PBEsol predicts that CeRu2Si2 [#139] (under biaxial strain of -1.5% in the (001) plane) (remark: without LO-TO splitting) has a highest-frequency Γ mode without LO–TO splitting of 406 cm⁻¹.
PBE gives magnesium antimonate (MgSb$_{2}$O$_{6}$) [P4$_{2}$/mnm] (remark: without LO-TO splitting) a highest-frequency Γ mode without LO–TO splitting of 746 cm⁻¹.
PBE predicts that zinc-blende Sn$_{0.5}$Ge$_{0.5}$ (at 3 gigapascals) (remark: without LO-TO splitting) has a highest-frequency Γ mode without LO–TO splitting of 234 cm⁻¹.
PBE gives 14H-SiC [P3m1] (remark: without LO-TO splitting) a highest-frequency Γ mode without LO–TO splitting of 922 cm⁻¹. In experiments on SiC (3-layer polytype, F-43m), the highest zone-centre phonon is 795 cm⁻¹ (Raman).
r2SCAN predicts that CsCl-type ZrRu (remark: without LO-TO splitting) has a highest-frequency Γ mode without LO–TO splitting of 187 cm⁻¹.
SevenNet-l3i5 (machine-learned potential) predicts that rhombohedral aluminum carbide ((11$\bar{2}$0) in-plane biaxial strain of +1.2%) (remark: without LO-TO splitting) has a highest-frequency Γ mode without LO–TO splitting of 799 cm⁻¹. Experimentally, unstrained Al4C3 (R-3m) has a highest zone-centre phonon of 864.4 cm⁻¹ (powder, Raman).
PBE predicts that ordered Ta$_{0.5}$Nb$_{0.5}$N [P$\bar{6}$m2] ((11$\bar{2}$0) in-plane biaxial strain of +3%) (remark: without LO-TO splitting) has a highest-frequency Γ mode without LO–TO splitting of 587 cm⁻¹.
Tersoff (force field) predicts that SiGe [R-3m] (+3% uniaxial strain along [11-20]) (remark: without LO-TO splitting) has a highest-frequency Γ mode without LO–TO splitting of 498 cm⁻¹. Experimentally, Si0.5Ge0.5 (diamond-type random alloy, Fd-3m) has a highest zone-centre phonon of 490 cm⁻¹ (film, 300 K, Raman scattering).
PET-MAD-S 1.6 (machine-learned potential) predicts that WAs (tungsten arsenide) [I4$_{1}$md] (remark: without LO-TO splitting) has a highest-frequency Γ mode without LO–TO splitting of 279 cm⁻¹.
MACE-MPA-0 (machine-learned potential) gives ordered PbHf$_{0.5}$Ti$_{0.5}$O$_{3}$ [Amm2] (remark: without LO-TO splitting) a highest-frequency Γ mode without LO–TO splitting of 686 cm⁻¹.
PBEsol predicts that hcp hafnium [P6$_{3}$/mmc] ((10$\bar{1}$0) in-plane biaxial strain of +0.75%) (remark: without LO-TO splitting) has a highest-frequency Γ mode without LO–TO splitting of 98 cm⁻¹.
PET-OMAD-S (machine-learned potential) predicts that ordered GaP$_{0.5}$As$_{0.25}$Sb$_{0.25}$ [P1] (same cell size and shape as In$_{4}$P$_{2}$AsSb) (remark: without LO-TO splitting) has a highest-frequency Γ mode without LO–TO splitting of 266 cm⁻¹.
GFN1-xTB (tight binding) predicts that CuAu-ordered Ga2PAs [P-4m2] (remark: without LO-TO splitting) has a highest-frequency Γ mode without LO–TO splitting of 294 cm⁻¹.
PBEsol+D3 predicts that CaCd$_{2}$As$_{2}$ (calcium cadmium arsenide) [P$\bar{3}$m1] ((0001) in-plane biaxial strain of -1.5%) (remark: without LO-TO splitting) has a highest-frequency Γ mode without LO–TO splitting of 203 cm⁻¹.
PET-OMAD-S (machine-learned potential) gives intermetallic Ta$_{5}$NbRu$_{6}$ [C2/m] (remark: without LO-TO splitting) a highest-frequency Γ mode without LO–TO splitting of 208 cm⁻¹.
PBEsol predicts that α-quartz germanium dioxide (at 3 gigapascals) (remark: without LO-TO splitting) has a highest-frequency Γ mode without LO–TO splitting of 896 cm⁻¹. When GeO2 (P3121) at ambient pressure is measured, the highest zone-centre phonon is 960 cm⁻¹ (Raman).